Computed values

LAK run on cubic RbBH4 in F-43m finished: elastic constant C33 = 42.3 GPa, elastic constant C44 = 5.9 GPa, elastic constant C66 = 5.9 GPa
HSE06 run on wurtzite InN in P63mc finished: elastic constant C33 = 237 GPa, elastic constant C44 = 55.4 GPa, elastic constant C66 = 61.8 GPa [measured: InN (P63mc): C33 265 GPa (film, grazing-incidence inelastic x-ray scattering), C44 55 GPa (film, grazing-incidence inelastic x-ray scattering), C66 58 GPa (film, grazing-incidence inelastic x-ray scattering)]
LAK run on ilmenite FeTiO3 finished: elastic constant C33 = 260 GPa, elastic constant C44 = 57.1 GPa, elastic constant C66 = 96.8 GPa
HSEsol run on cubic ZrN finished: elastic constant C33 = 615 GPa, elastic constant C44 = 135 GPa, elastic constant C66 = 135 GPa [measured: C44 138 GPa (rock salt)]
MS2 run on 3C-SiC in F-43m finished: elastic constant C33 = 413 GPa, elastic constant C44 = 257 GPa, elastic constant C66 = 257 GPa [measured: C44 250 GPa (3C)]
MS2 run on chalcopyrite CuAlS2 finished: elastic constant C33 = 124 GPa, elastic constant C44 = 49.8 GPa, elastic constant C66 = 49.6 GPa
revPBE+D3 run on K2Mg(CO3)2 in R-3m finished: elastic constant C33 = 56.6 GPa, elastic constant C44 = 9.7 GPa, elastic constant C66 = 55.1 GPa
vdW-DF3-opt2 run on kagome metal CsTi3Bi5 finished: elastic constant C33 = 24.8 GPa, elastic constant C44 = 12.5 GPa, elastic constant C66 = 25.1 GPa
optB88-vdW run on CoSb3 (cobalt antimonide) in Im-3 finished: elastic constant C33 = 179 GPa, elastic constant C44 = 48.6 GPa, elastic constant C66 = 48.6 GPa
r2SCAN+D3 run on CsCl-type CsI in Pm-3m finished: elastic constant C33 = 25.6 GPa, elastic constant C44 = 7.9 GPa, elastic constant C66 = 7.9 GPa [measured: C44 6.29 GPa (CsCl type, single crystal, 298 K, adiabatic)]
PBE0 run on forsterite (Mg2SiO4) in Pnma finished: elastic constant C33 = 330 GPa, elastic constant C44 = 81.6 GPa, elastic constant C66 = 66.6 GPa
r²SCAN run on beta-FeB finished: elastic constant C33 = 458 GPa, elastic constant C44 = 191 GPa, elastic constant C66 = 194 GPa
SCAN run on pyrite-type PtSb2 in Pa-3 finished: elastic constant C33 = 256 GPa, elastic constant C44 = 60.1 GPa, elastic constant C66 = 60.1 GPa [measured: C44 59 GPa (pyrite, single crystal, 298 K, ultrasonic pulse-echo)]
LDA run on ZnCr2O4 in Fd-3m finished: elastic constant C33 = 284 GPa, elastic constant C44 = 57.3 GPa, elastic constant C66 = 57.3 GPa
revPBE run on LaFe4Sb12 (lanthanum iron antimonide) in Im-3 finished: elastic constant C33 = 182 GPa, elastic constant C44 = 45.1 GPa, elastic constant C66 = 45.1 GPa
revPBE+D3 run on CrOCl in Pmmn finished: elastic constant C33 = 32.5 GPa, elastic constant C44 = 15.9 GPa, elastic constant C66 = 44.9 GPa
SCAN run on cubic Y2O3 in Ia-3 finished: elastic constant C33 = 224 GPa, elastic constant C44 = 76.5 GPa, elastic constant C66 = 76.5 GPa [measured: C44 74.6 GPa (single crystal, 295 K, Brillouin spectroscopy)]
PBE0 run on ZB GaAs finished: elastic constant C33 = 119 GPa, elastic constant C44 = 60.9 GPa, elastic constant C66 = 60.9 GPa [measured: C44 59.4 GPa (at room temperature, on a single crystal)]
HSE06 run on RbCaF3 (rubidium calcium fluoride) in Pm-3m finished: elastic constant C33 = 108 GPa, elastic constant C44 = 20.9 GPa, elastic constant C66 = 20.9 GPa
AM05 run on beryl (Be3Al2Si6O18) finished: elastic constant C33 = 270 GPa, elastic constant C44 = 60.6 GPa, elastic constant C66 = 82.9 GPa [measured: C33 280 GPa (beryl), C44 65.3 GPa (beryl, single crystal, 298 K), C66 97.25 GPa (beryl)]
r2SCANh run on MnSiO3 in P21/c finished: elastic constant C33 = 120 GPa, elastic constant C44 = 57.8 GPa, elastic constant C66 = 55.7 GPa
HSEsol run on β-PbF2 finished: elastic constant C33 = 118 GPa, elastic constant C44 = 24.5 GPa, elastic constant C66 = 24.5 GPa [measured: C44 24.54 GPa (cubic, single crystal, 300 K)]
rVV10 run on half-Heusler TiNiSn in F-43m finished: elastic constant C33 = 213 GPa, elastic constant C44 = 63.9 GPa, elastic constant C66 = 63.9 GPa
HSE06 run on Ti2GeC MAX phase in P63/mmc finished: elastic constant C33 = 320 GPa, elastic constant C44 = 134 GPa, elastic constant C66 = 116 GPa